| Compound | Symmetry | Case | Theory | Result | measured |
|---|---|---|---|---|---|
| yttrium tantalate (YTaO4) | Cmc2_1 | uniaxial [001] strain of -1.5% | TASK | calculated direct gap Eg,dir 4.897 eV | unstrained YTaO4 (C2/c): optical gap 5.0 eV (single crystal, absorption edge from Tauc plots of polarized transmittance) |
| calcium potassium iodide CaK2I4 | C2/m | constrained to the CaTl2I4 lattice | WC | calculated direct gap Eg,dir 3.460 eV | - |
| InB4N5 | Imm2 | - | r2SCAN | calculated direct gap Eg,dir 2.646 eV | - |
| AuGaCl4 | P-1 | - | HSE06+D3(BJ) | calculated direct gap Eg,dir 4.036 eV | - |
| magnesium silver zirconium selenide MgAg2ZrSe4 | I-4 | biaxially strained by +3.6% in the (001) plane | HSE06 | calculated direct gap Eg,dir 2.997 eV; hole effective mass mh* harmonically averaged over directions 1.072 mₑ; strain energy per atom 7.178 meV per atom; mean in-plane stress (negative in compression) 1.142 GPa | - |
| Sn2Pb2SSe3 | P3m1 | - | evGW0@r2SCAN | calculated direct gap Eg,dir 1.281 eV | - |
| In4Ga3AlSb8 | P-4m2 | - | r2SCAN0 | calculated direct gap Eg,dir 1.239 eV; optical transition energy (median) 4.493 eV | - |
| zinc mercury selenide ZnHgSe2 | P2_1/m | - | HSE06 | calculated direct gap Eg,dir 1.190 eV | - |